Relaxed structures from a DFT study of interstitial Cu in Sb2S3 (Pnma)

They can include metastable forms and reference structures, such as a clean host or a free molecule. Learned potentials proposed many of the starting structures, and made any amorphous part.

A periodic cell (CuS36Sb24, charge +3), relaxed in r2SCAN+rVV10 with forces of up to 0.15 eV/Å left:
61
Lattice="0 0 -11.2231 0 -11.4668 0 -11.522 0 0" pbc="T T T"
Sb -1.922 -6.9 -10.637
Sb -9.563 -6.799 -10.577
Sb -5.809 -6.822 -10.528
S -2.487 -3.067 -10.284
S -5.816 -1.312 -10.212
S -9.558 -1.388 -10.12
S -5.736 -9.061 -9.49
S -1.936 -9.076 -9.518
S -9.646 -9.005 -9.489
Sb -7.676 -2.536 -9.022
S -7.672 -6.127 -8.779
S -0.114 -6.036 -8.76
S -3.797 -6.135 -8.721
Sb -4.382 -2.762 -8.616
Sb -11.238 -2.531 -8.636
Cu -2.012 -4.601 -8.525
S -3.791 -0.653 -7.469
S -7.614 -0.489 -7.395
S -0.061 -0.417 -7.443
Sb -7.68 -8.154 -7.254
Sb -3.816 -8.148 -7.18
Sb -0.013 -8.084 -7.223
S -9.675 -3.343 -6.787
S -1.903 -3.538 -6.497
S -5.844 -3.476 -6.403
S -9.586 -7.058 -5.955
S -5.757 -7.091 -5.92
S -1.915 -7.08 -5.852
Sb -9.487 -1.018 -5.758
Sb -1.966 -1.15 -5.67
Sb -5.782 -1.168 -5.516
Sb -11.471 -4.618 -4.799
Sb -3.855 -4.571 -4.767
S -7.729 -10.006 -4.641
S -3.873 -10.037 -4.622
S -0.005 -9.998 -4.638
Sb -7.566 -4.611 -4.571
S -11.488 -2.297 -3.853
S -7.724 -2.201 -3.915
S -3.8 -2.247 -3.867
Sb -9.629 -8.896 -3.389
Sb -5.779 -8.907 -3.391
Sb -1.938 -8.961 -3.339
S -1.852 -5.17 -3.081
S -9.518 -5.133 -2.958
S -5.688 -5.076 -2.878
Sb -1.605 -2.97 -1.932
S -9.6 -10.852 -1.758
S -5.813 -10.856 -1.755
S -1.909 -10.947 -1.764
Sb -9.489 -3.022 -1.564
Sb -5.738 -2.859 -1.419
S -3.86 -7.997 -1.085
S 0 -7.974 -1.052
S -7.683 -7.875 -0.991
S -11.412 -4.065 -0.425
S -3.768 -4.184 -0.316
S -7.586 -4.13 -0.255
Sb -7.707 -10.171 -0.008
Sb -3.865 -10.218 -0.012
Sb -0.008 -10.226 -0.027

A periodic cell (CuS36Sb24, charge +3), relaxed in r2SCAN+rVV10:
61
Lattice="0 0 -11.2231 0 -11.4668 0 -11.522 0 0" pbc="T T T"
Sb -5.737 -6.973 -10.444
Sb -9.6 -6.963 -10.325
Sb -1.878 -6.968 -10.334
S -9.607 -1.48 -10.209
S -5.765 -1.489 -10.168
S -1.934 -1.486 -10.204
S -5.755 -9.248 -9.434
S -9.532 -9.25 -9.332
S -1.965 -9.254 -9.325
Sb -0.005 -2.594 -8.976
Sb -7.694 -2.575 -8.903
Sb -3.84 -2.576 -8.886
S -7.664 -6.29 -8.67
S -3.839 -6.291 -8.675
Cu -11.517 -10.077 -8.636
S -11.51 -6.258 -8.608
S -11.516 -0.52 -7.465
S -7.681 -0.518 -7.416
S -3.835 -0.516 -7.419
Sb -7.645 -8.302 -7.128
Sb -3.846 -8.302 -7.136
Sb -11.497 -8.139 -6.859
S -5.759 -3.432 -6.663
S -9.599 -3.409 -6.641
S -1.914 -3.407 -6.637
S -5.743 -7.183 -5.866
S -9.484 -7.121 -5.799
S -1.966 -7.124 -5.808
Sb -5.752 -1.159 -5.684
Sb -9.524 -1.168 -5.614
Sb -1.972 -1.157 -5.618
Sb -7.693 -4.503 -4.855
Sb -3.857 -4.502 -4.853
Sb -0.019 -4.462 -4.845
S -0.028 -9.905 -4.551
S -7.702 -10.016 -4.506
S -3.871 -10.012 -4.52
S -7.683 -2.209 -3.902
S -3.844 -2.212 -3.895
S -0.015 -2.212 -3.846
Sb -5.782 -8.901 -3.278
Sb -9.593 -8.865 -3.229
Sb -1.976 -8.862 -3.246
S -9.598 -5.177 -3.128
S -5.773 -5.172 -3.129
S -1.925 -5.175 -3.124
S -9.589 -11.026 -1.859
S -1.953 -11.023 -1.868
S -5.77 -10.983 -1.761
Sb -9.6 -3.204 -1.545
Sb -5.771 -3.219 -1.507
Sb -1.938 -3.201 -1.544
S -7.721 -8.097 -0.915
S -3.814 -8.089 -0.911
S -0.01 -8.147 -0.944
Sb -0.022 -10.505 -0.296
S -7.685 -4.356 -0.305
S -3.848 -4.358 -0.317
S -11.519 -4.332 -0.322
Sb -7.665 -10.381 -0.005
Sb -3.912 -10.383 -0.025

A periodic cell (CuS36Sb24, charge +3), relaxed in r2SCAN+rVV10:
61
Lattice="0 0 -11.2231 0 -11.4668 0 -11.522 0 0" pbc="T T T"
Sb -7.711 -10.262 -11.215
Sb -9.589 -6.916 -10.463
Sb -5.767 -6.925 -10.472
Sb -1.916 -6.874 -10.412
S -5.769 -1.489 -10.157
S -1.928 -1.485 -10.165
S -9.603 -1.487 -10.15
S -9.61 -9.187 -9.48
S -5.751 -9.189 -9.474
S -1.887 -9.178 -9.385
Sb -11.461 -2.658 -8.889
Sb -3.896 -2.659 -8.889
Sb -7.68 -2.613 -8.894
S -11.514 -6.224 -8.706
S -7.685 -6.25 -8.721
S -3.85 -6.229 -8.708
Cu -1.939 -11.326 -8.583
S -3.801 -0.537 -7.455
S -0.075 -0.522 -7.47
S -7.674 -0.532 -7.392
Sb -7.682 -8.256 -7.179
Sb -11.513 -8.23 -7.147
Sb -3.847 -8.231 -7.147
S -9.637 -3.412 -6.675
S -5.721 -3.409 -6.654
S -1.917 -3.472 -6.593
S -9.575 -7.137 -5.898
S -5.774 -7.139 -5.904
S -1.91 -7.13 -5.901
Sb -9.504 -1.19 -5.632
Sb -5.8 -1.169 -5.637
Sb -1.897 -1.251 -5.52
Sb -11.501 -4.555 -4.871
Sb -3.834 -4.55 -4.872
Sb -7.668 -4.565 -4.798
S -7.709 -10.041 -4.553
S -3.863 -10.019 -4.573
S -0.023 -10.013 -4.569
S -7.696 -2.181 -3.956
S -11.519 -2.265 -3.872
S -3.83 -2.269 -3.859
Sb -9.626 -8.907 -3.31
Sb -5.775 -8.925 -3.32
Sb -1.936 -8.908 -3.315
S -1.914 -5.205 -3.126
S -9.564 -5.14 -3.096
S -5.803 -5.146 -3.098
S -9.607 -10.951 -1.783
S -5.765 -10.957 -1.782
S -1.925 -10.959 -1.808
Sb -1.916 -3.197 -1.648
Sb -9.59 -3.155 -1.482
Sb -5.765 -3.161 -1.485
S -7.685 -8.022 -1.015
S -3.839 -8.023 -1.023
S -0.033 -8.014 -1.038
S -11.514 -4.289 -0.319
S -7.667 -4.307 -0.268
S -3.822 -4.285 -0.323
Sb -11.513 -10.283 -0.106
Sb -3.896 -10.3 -0.106

A periodic cell (CuS72Sb48, charge -1), relaxed in r2SCAN+rVV10:
121
Lattice="0 11.4668 -11.2231 0 -11.4668 -11.2231 -11.522 0 -11.2231" pbc="T T T"
S -11.517 -0.503 -29.8
Sb -11.505 3.204 -29.618
Sb -9.58 -1.182 -28.062
Sb -11.447 -4.542 -27.247
S -7.671 1.466 -26.988
S -11.506 -2.277 -26.289
S -7.656 -2.313 -26.35
Sb -9.609 2.575 -25.709
S -9.559 -5.182 -25.474
S -9.62 6.263 -25.529
S -9.599 0.529 -24.233
S -5.699 0.64 -24.214
Sb -9.592 -3.142 -23.823
Sb -6.543 -2.054 -23.593
S -11.499 -8.004 -23.451
S -7.683 3.461 -23.472
S -7.702 -4.268 -22.669
S -11.493 7.187 -22.74
S -7.69 7.188 -22.75
Sb -11.48 -10.276 -22.478
Sb -7.703 1.166 -22.509
Sb -3.785 1.218 -22.424
Sb -9.593 -6.886 -21.673
Sb -9.615 4.568 -21.706
Sb -5.762 4.572 -21.692
S -9.62 -1.478 -21.36
S -1.895 -1.416 -21.35
S -9.598 10.046 -21.382
S -5.78 -1.368 -21.236
S -9.583 -9.159 -20.704
S -9.614 2.295 -20.731
S -5.754 2.314 -20.698
S -1.886 2.309 -20.708
Sb -3.748 -2.614 -20.122
Sb -11.473 8.941 -20.083
Sb -7.679 8.943 -20.089
Sb -7.753 -2.562 -19.974
S -7.671 -6.258 -19.918
S -3.84 -6.293 -19.918
S -11.504 -6.241 -19.915
S -11.511 5.226 -19.928
S -7.696 5.21 -19.949
S -3.835 5.217 -19.938
S -7.706 -0.505 -18.562
S -3.833 -0.54 -18.584
S -7.691 10.96 -18.593
Sb -7.686 3.175 -18.451
Sb -3.823 3.167 -18.455
Sb -7.684 -8.283 -18.412
Sb -11.512 3.198 -18.429
S -5.754 8.022 -17.874
S -9.608 -3.425 -17.828
S -5.771 -3.449 -17.82
S -1.896 -3.444 -17.809
S -9.618 8.038 -17.845
S -1.914 -7.185 -17.151
S -5.757 4.237 -17.197
S -9.594 4.287 -17.156
S -1.916 4.293 -17.157
S -9.587 -7.168 -17.138
S -5.741 -7.199 -17.148
Sb -9.659 -1.159 -16.821
Sb -5.736 -1.181 -16.845
Sb -1.902 -1.173 -16.833
Sb -5.751 10.251 -16.811
Sb -7.685 -4.551 -16.043
Sb -3.803 -4.561 -16.048
Sb -7.629 6.829 -15.958
Sb -3.887 6.871 -16.043
S -3.83 -10.012 -15.777
S -7.688 1.446 -15.798
S -3.836 1.448 -15.801
S -11.516 1.457 -15.774
S 0 1.465 -15.771
S -7.684 -2.295 -15.065
S -3.841 -2.293 -15.082
S -3.865 9.172 -15.125
Sb -5.757 -8.829 -14.615
Sb -5.764 2.563 -14.566
Sb -1.912 -8.909 -14.504
Sb -9.597 2.572 -14.545
Sb -1.925 2.56 -14.533
S -5.724 6.071 -14.396
S -5.753 -5.211 -14.308
S -1.907 -5.206 -14.302
S -1.964 6.269 -14.281
S -1.902 -10.925 -12.984
S -9.586 0.544 -13.013
S -5.752 0.533 -13.01
S -1.929 0.538 -13.005
Sb -9.605 -3.176 -12.793
Sb -5.778 -3.184 -12.787
Sb -1.93 -3.196 -12.747
Sb -1.95 8.271 -12.672
Cu -5.375 7.167 -12.533
S -3.814 -7.992 -12.209
S -0.005 3.44 -12.249
S -7.664 3.458 -12.222
S -3.847 3.457 -12.211
S -3.862 -4.29 -11.518
S -0.089 -4.314 -11.46
Sb -7.654 1.175 -11.267
Sb -3.839 1.175 -11.246
Sb -0.024 1.188 -11.238
S -3.593 7.126 -11.242
Sb -1.903 -6.875 -10.461
Sb -5.763 4.542 -10.478
Sb -1.952 4.583 -10.452
S -5.764 -1.438 -10.154
S -1.933 -1.416 -10.161
S -5.762 2.275 -9.481
S -1.919 2.276 -9.47
Sb -3.847 -2.534 -8.874
Sb -0.056 -2.534 -8.859
S -3.843 -0.518 -7.367
S 0 -0.509 -7.355
Sb -3.804 3.145 -7.19
S -1.902 -3.424 -6.622
Sb -1.988 -1.191 -5.58
Sb -0.064 -4.555 -4.807
S -0.018 -2.285 -3.854

A periodic cell (CuS72Sb48, charge -1), relaxed in r2SCAN+rVV10:
121
Lattice="0 11.4668 -11.2231 0 -11.4668 -11.2231 -11.522 0 -11.2231" pbc="T T T"
Sb -10.626 2.136 -29.109
Sb -9.587 -1.113 -28.14
Sb -11.52 -4.544 -27.282
S -7.562 1.48 -26.937
S -7.665 -2.273 -26.32
S -9.59 -5.201 -25.547
Sb -9.456 2.587 -25.527
S -9.601 6.259 -25.532
S -9.563 0.478 -24.216
S -5.676 0.516 -24.17
Sb -9.594 -3.173 -24.05
Sb -5.767 -3.187 -24.044
S -11.49 3.435 -23.51
S -7.678 3.385 -23.527
S -7.677 -4.272 -22.76
S -7.697 7.197 -22.75
Sb -7.644 1.166 -22.419
Sb -3.804 1.204 -22.416
Sb -11.506 -10.204 -22.331
Sb -9.611 4.548 -21.707
Sb -5.677 4.606 -21.599
Sb -9.643 -6.788 -21.49
S -9.591 -1.441 -21.397
S -5.755 -1.443 -21.377
S -1.922 -1.447 -21.383
S -9.619 10.018 -21.375
S -9.55 -9.146 -20.725
S -9.592 2.282 -20.742
S -5.794 2.301 -20.72
S -1.865 2.408 -20.631
Sb -11.518 -2.56 -20.164
Sb -7.678 -2.561 -20.152
Sb -3.84 -2.548 -20.111
Sb -7.681 8.907 -20.099
S -3.818 -6.263 -19.963
S -11.516 5.197 -19.978
S -7.703 5.223 -19.933
S -3.886 5.226 -19.882
S -7.642 -6.279 -19.849
Cu -0.938 3.573 -18.75
S -0.049 -0.605 -18.609
S -7.693 -0.536 -18.614
S -3.848 -0.528 -18.595
S -7.684 10.957 -18.621
Sb -11.508 3.195 -18.427
Sb -7.73 3.217 -18.4
Sb -7.55 -8.299 -18.187
Sb -3.934 3.2 -18.24
S -5.765 8.037 -17.855
S -9.609 -3.46 -17.841
S -1.94 -3.451 -17.809
S -5.767 -3.446 -17.83
S -9.6 8.038 -17.844
S -1.868 -7.149 -17.161
S -9.424 -7.199 -17.055
S -5.579 -7.118 -17.073
S -9.64 4.309 -17.145
S -5.899 4.33 -17.086
S -2.144 4.306 -17.008
Sb -9.625 -1.184 -16.868
Sb -5.791 -1.173 -16.866
Sb -1.959 -1.188 -16.814
Sb -5.743 10.286 -16.838
Sb -11.52 -4.578 -16.115
Sb -3.846 -4.555 -16.065
Sb -7.678 6.931 -16.09
Sb -3.824 6.883 -16.075
Sb -7.682 -4.576 -16.049
S -3.768 -10.047 -15.788
S -7.728 1.434 -15.753
S -3.9 1.437 -15.791
S -0.004 1.41 -15.631
S -11.517 -2.321 -15.112
S -7.695 -2.297 -15.089
S -3.862 -2.28 -15.082
S -0.007 -2.287 -15.065
S -3.842 9.181 -15.095
Sb -2.025 2.661 -14.634
Sb -1.889 -8.958 -14.47
Sb -5.641 -8.929 -14.465
Sb -9.625 2.518 -14.475
Sb -5.839 2.542 -14.449
S -5.771 -5.205 -14.295
S -1.922 -5.201 -14.31
S -5.77 6.255 -14.313
S -1.924 6.28 -14.323
S -1.944 0.565 -13.051
S -5.765 0.495 -12.999
S -1.898 -10.931 -12.933
S -9.639 0.542 -12.938
Sb -9.599 -3.171 -12.814
Sb -5.778 -3.177 -12.784
Sb -1.926 -3.146 -12.836
Sb -1.943 8.308 -12.807
S -7.658 3.426 -12.262
S -3.807 -8.007 -12.176
S -0.008 -7.964 -12.166
S -3.871 3.449 -12.232
S -0.003 -4.236 -11.567
S -3.85 -4.262 -11.537
S -3.835 7.193 -11.54
S -0.01 7.2 -11.543
Sb -3.853 1.165 -11.276
Sb -0.05 1.161 -11.325
Sb -7.687 1.197 -11.209
Sb -1.848 -6.812 -10.467
Sb -5.822 4.541 -10.468
Sb -1.967 4.553 -10.497
S -5.765 -1.443 -10.15
S -1.919 -1.434 -10.183
S -5.747 2.275 -9.504
S -1.905 2.284 -9.535
Sb -0.002 8.848 -8.985
Sb -3.836 -2.549 -8.931
S -0.013 -6.156 -8.707
S -3.826 -0.533 -7.387
S -0.005 -0.535 -7.396
Sb -3.772 3.212 -7.168
S -1.913 -3.47 -6.611
Sb -1.924 -1.183 -5.646
S 0.001 1.42 -4.55

A periodic cell (CuS36Sb24, charge -1), relaxed in r2SCAN+rVV10 with forces of up to 0.15 eV/Å left:
61
Lattice="0 0 -11.2231 0 -11.4668 0 -11.522 0 0" pbc="T T T"
Sb -7.69 -10.46 -11.207
Sb -9.505 -6.895 -10.576
Sb -5.849 -6.907 -10.585
Sb -1.915 -6.833 -10.508
S -5.982 -1.238 -10.406
S -9.515 -1.281 -10.276
S -1.898 -1.312 -10.343
S -9.654 -9.089 -9.453
S -5.723 -9.118 -9.468
S -1.922 -9.127 -9.542
Sb -3.581 -2.814 -9.304
Sb -0.216 -2.777 -9.246
Sb -7.683 -2.486 -9.168
S -7.675 -6.227 -8.756
S -3.711 -6.181 -8.671
S -0.122 -6.162 -8.672
Cu -1.925 -4.579 -8.331
S -3.764 -0.678 -7.396
S -0.095 -0.671 -7.398
S -7.659 -0.566 -7.366
Sb -7.664 -8.274 -7.259
Sb -3.795 -8.251 -7.181
Sb -0.003 -8.243 -7.193
S -9.629 -3.564 -6.555
S -5.695 -3.58 -6.521
S -1.927 -3.619 -6.263
S -9.576 -7.167 -5.962
S -5.74 -7.158 -5.973
S -1.902 -7.183 -5.845
Sb -9.637 -1.259 -5.726
Sb -5.73 -1.248 -5.739
Sb -1.933 -1.163 -5.742
Sb -7.673 -4.574 -4.831
Sb -11.46 -4.643 -4.724
Sb -3.897 -4.644 -4.727
S -7.698 -10.015 -4.616
S -3.885 -9.998 -4.558
S -0.009 -10.003 -4.563
S -7.684 -2.302 -3.881
S -11.472 -2.367 -3.738
S -3.866 -2.386 -3.707
Sb -5.804 -8.877 -3.355
Sb -9.6 -8.918 -3.344
Sb -1.94 -8.891 -3.311
S -1.884 -5.277 -2.968
S -9.533 -5.215 -2.97
S -5.823 -5.221 -2.969
S -9.57 -10.922 -1.794
S -5.804 -10.868 -1.791
S -1.92 -10.905 -1.781
Sb -1.898 -3.102 -1.789
Sb -9.539 -3.097 -1.581
Sb -5.809 -3.084 -1.614
S -11.497 -7.981 -1.062
S -3.865 -7.979 -1.058
S -7.675 -7.927 -0.952
S -3.825 -4.195 -0.353
S -11.491 -4.202 -0.318
S -7.674 -4.258 -0.232
Sb -3.859 -10.225 -0.026
Sb -0.005 -10.224 -0.034

A periodic cell (CuS36Sb24, charge +2, atomic moments summing to 0.8 μB), relaxed in r2SCAN+rVV10 with forces of up to 0.11 eV/Å left:
61
Lattice="0 0 -11.2231 0 -11.4668 0 -11.522 0 0" pbc="T T T"
Sb -3.879 -10.264 -11.152
Sb -5.732 -6.923 -10.461
Sb -1.908 -6.93 -10.478
Sb -9.584 -6.879 -10.439
S -9.608 -1.599 -10.224
S -5.764 -1.508 -10.191
S -1.906 -1.505 -10.198
S -5.779 -9.196 -9.486
S -1.915 -9.219 -9.511
S -9.63 -9.058 -9.164
Cu -9.395 -11.232 -8.998
Sb -7.593 -2.707 -8.905
Sb -0.047 -2.676 -8.898
Sb -3.831 -2.602 -8.94
S -3.831 -6.265 -8.728
S -7.644 -6.202 -8.704
S -0.041 -6.226 -8.707
S -11.425 -0.555 -7.502
S -7.774 -0.542 -7.548
S -3.803 -0.542 -7.431
Sb -3.838 -8.251 -7.153
Sb -7.679 -8.222 -7.188
Sb -0.013 -8.237 -7.156
S -5.769 -3.418 -6.72
S -1.871 -3.427 -6.69
S -9.568 -3.477 -6.648
S -9.6 -7.163 -5.905
S -5.707 -7.145 -5.877
S -1.967 -7.14 -5.854
Sb -1.883 -1.168 -5.704
Sb -9.558 -1.218 -5.638
Sb -5.623 -1.21 -5.64
Sb -11.5 -4.554 -4.922
Sb -7.636 -4.564 -4.909
Sb -3.801 -4.586 -4.842
S -7.708 -10.028 -4.606
S -0.044 -10.039 -4.586
S -3.871 -10.057 -4.529
S -3.837 -2.207 -3.988
S -11.499 -2.285 -3.921
S -7.639 -2.293 -3.916
Sb -9.624 -8.949 -3.333
Sb -5.802 -8.911 -3.343
Sb -1.935 -8.921 -3.324
S -9.57 -5.232 -3.183
S -5.698 -5.181 -3.136
S -1.929 -5.161 -3.145
S -9.604 -11.01 -1.838
S -5.791 -10.975 -1.801
S -1.928 -10.973 -1.774
Sb -9.554 -3.222 -1.716
Sb -5.721 -3.191 -1.553
Sb -1.883 -3.18 -1.529
S -11.47 -8.053 -0.961
S -7.754 -8.038 -0.989
S -3.857 -8.048 -1.002
S -11.464 -4.313 -0.373
S -7.651 -4.319 -0.373
S -3.794 -4.325 -0.318
Sb -7.654 -10.352 -0.191
Sb -0.108 -10.357 -0.122

A periodic cell (CuS72Sb48, charge -3), relaxed in r2SCAN+rVV10 with forces of up to 0.11 eV/Å left:
121
Lattice="0 11.4668 -11.2231 0 -11.4668 -11.2231 -11.522 0 -11.2231" pbc="T T T"
S -11.517 -0.509 -29.841
Sb -11.472 3.168 -29.692
Sb -9.647 -1.214 -28.025
S -11.47 1.417 -26.981
S -7.668 1.434 -26.949
S -7.712 -2.309 -26.34
Sb -9.592 2.609 -25.808
S -9.613 -5.367 -25.671
S -9.58 6.31 -25.581
S -5.697 0.522 -24.201
S -9.591 0.589 -24.197
Cu -8.969 -4.146 -23.988
Sb -5.716 -3.175 -23.889
Sb -10.458 -2.162 -23.589
S -7.649 3.434 -23.455
S -11.471 -7.945 -23.352
S -11.499 7.171 -22.793
S -7.721 7.151 -22.758
Sb -11.372 -10.294 -22.572
S -7.377 -4.36 -22.52
Sb -7.621 1.193 -22.467
Sb -3.691 1.174 -22.515
Sb -9.58 -6.915 -21.667
Sb -9.689 4.563 -21.651
Sb -5.676 4.563 -21.662
S -5.715 -1.451 -21.397
S -1.894 -1.462 -21.408
S -9.601 9.987 -21.366
S -9.645 -1.437 -21.275
S -5.746 2.276 -20.683
S -9.636 -9.111 -20.552
S -9.556 2.299 -20.648
S -1.91 2.31 -20.623
Sb -7.591 -2.642 -20.186
Sb -3.768 -2.573 -20.105
Sb -11.52 8.92 -20.071
Sb -7.707 8.921 -20.049
S -3.788 -6.206 -19.863
S -11.497 5.195 -19.901
S -7.663 5.214 -19.939
S -3.864 5.198 -19.866
S -7.664 -6.24 -19.843
S -7.687 -0.545 -18.69
S -3.827 -0.516 -18.66
Sb -7.684 3.051 -18.722
S -7.687 10.947 -18.581
Sb -7.647 -8.296 -18.43
Sb -3.742 3.101 -18.346
S -9.627 -3.42 -17.891
S -5.75 -3.422 -17.876
S -1.962 -3.411 -17.895
S -9.608 8.021 -17.87
S -5.758 8.048 -17.836
S -9.544 4.27 -17.283
S -5.789 4.297 -17.218
S -9.589 -7.214 -17.104
S -5.745 -7.197 -17.111
S -1.901 -7.163 -17.13
S -1.917 4.291 -17.11
Sb -5.761 -1.152 -16.873
Sb -9.552 -1.144 -16.907
Sb -1.986 -1.114 -16.873
Sb -5.836 10.28 -16.788
Sb -7.641 -4.558 -16.094
Sb -11.505 -4.519 -16.114
Sb -3.817 -4.522 -16.074
Sb -7.728 6.883 -16.097
Sb -0.074 -4.613 -16
S -7.685 1.35 -15.979
S -3.658 1.383 -15.97
Sb -3.858 6.915 -16.019
S -3.871 -10.048 -15.764
S -0.01 -2.3 -15.159
S -7.686 -2.248 -15.187
S -3.875 -2.227 -15.151
S -11.508 -2.26 -15.125
S -3.843 9.186 -15.076
Sb -6.217 3.103 -14.996
Sb -9.136 3.202 -14.996
Sb -1.872 -8.898 -14.746
Sb -1.974 2.547 -14.693
Sb -5.747 -8.912 -14.492
S -5.779 -5.145 -14.34
S -1.961 -5.129 -14.297
S -5.775 6.283 -14.315
S -1.902 6.282 -14.338
S -1.815 -10.901 -13.028
S -1.997 0.541 -13.023
S -9.544 0.6 -13.022
S -5.836 0.608 -13.014
Sb -9.611 -3.154 -12.777
Sb -1.891 8.309 -12.816
Sb -5.816 -3.154 -12.692
Sb -1.996 -3.085 -12.529
S -3.793 -8.005 -12.182
S -0.016 3.447 -12.178
S -3.872 3.494 -12.162
S -7.69 3.493 -12.023
S -3.753 7.165 -11.551
S -4.003 -4.342 -11.474
S -0.158 -4.319 -11.481
Sb -7.696 1.057 -11.39
Sb -0.136 1.13 -11.329
Sb -4.01 1.183 -11.32
Sb -1.988 4.54 -10.454
Sb -1.859 -6.901 -10.399
Sb -5.803 4.564 -10.415
S -5.798 -1.463 -10.152
S -1.993 -1.518 -10.147
S -1.927 2.3 -9.426
S -5.713 2.319 -9.314
Sb -3.929 -2.559 -8.816
Sb -0.118 -2.634 -8.738
S -0.034 -6.217 -8.62
S -3.874 -0.502 -7.383
S -0.061 -0.515 -7.424
Sb -3.885 3.186 -7.27
Sb -0.105 3.076 -7.158
S -1.922 -3.409 -6.657
Sb -1.919 -1.086 -5.644
S -0.206 1.387 -4.806

A periodic cell (CuS36Sb24, charge -3), relaxed in r2SCAN+rVV10 with forces of up to 0.12 eV/Å left:
61
Lattice="0 0 -11.2231 0 -11.4668 0 -11.522 0 0" pbc="T T T"
Sb -9.606 -6.865 -10.409
Sb -1.912 -6.879 -10.397
Sb -5.729 -6.83 -10.38
S -9.801 -1.363 -10.398
S -5.78 -1.242 -10.437
S -1.839 -1.338 -10.255
S -5.78 -9.134 -9.52
S -9.529 -9.101 -9.304
S -1.956 -9.115 -9.32
Sb -7.279 -2.697 -9.075
Sb -0.024 -2.555 -9.138
Sb -4.295 -2.708 -9.042
S -11.499 -6.197 -8.598
S -7.601 -6.198 -8.591
S -3.907 -6.224 -8.592
Sb -11.468 -8.362 -7.388
S -7.547 -0.668 -7.405
S -4.013 -0.7 -7.412
S -11.468 -0.613 -7.396
Sb -3.903 -8.374 -7.189
Sb -7.63 -8.308 -7.221
S -9.495 -3.573 -6.586
S -1.999 -3.555 -6.63
S -5.791 -3.593 -6.287
S -1.902 -7.245 -5.967
S -9.579 -7.251 -5.927
S -5.739 -7.164 -5.837
Sb -9.535 -1.277 -5.742
Sb -1.879 -1.302 -5.702
Sb -5.715 -1.017 -5.568
Sb -0.003 -4.609 -4.857
S -4.112 -10.174 -4.839
Sb -7.65 -4.602 -4.808
Sb -3.915 -4.58 -4.826
S -0.002 -10.13 -4.718
S -7.659 -10.119 -4.643
S -0.02 -2.28 -3.983
Sb -1.627 -8.566 -3.673
S -7.782 -2.402 -3.677
S -3.755 -2.346 -3.747
Sb -5.782 -8.93 -3.573
Sb -9.811 -8.769 -3.551
S -9.783 -5.258 -2.969
S -5.739 -5.255 -3.015
S -1.779 -5.229 -2.975
Cu -11.499 -6.841 -2.656
S -5.737 -10.868 -1.818
S -9.707 -10.844 -1.823
S -1.84 -10.809 -1.806
Sb -5.768 -3.123 -1.711
Sb -9.666 -3.093 -1.47
Sb -1.883 -3.108 -1.49
S -7.744 -7.894 -1.006
S -3.775 -7.878 -0.946
S -11.498 -7.921 -0.634
S -7.668 -4.222 -0.329
S -3.831 -4.228 -0.332
Sb -7.713 -10.184 -0.161
Sb -3.791 -10.203 -0.166
S -0.018 -4.304 -0.166
Sb -0.058 -10.622 -0.026
